Simulation summary

Formula	Symmetry	System	Functional	Electron affinity [eV]	measured
B1 SrSe(110) surface	-	t_film = 6.6 Å	r2SCAN meta-GGA	2.35	SrSe (Fm-3m): electron affinity = 1.77 eV (temperature dependence of conductivity and thermionic emission)
ZrSSe	No. 164	atomically thin sheet, 4-layer stack	DFT-LDA	5.59	-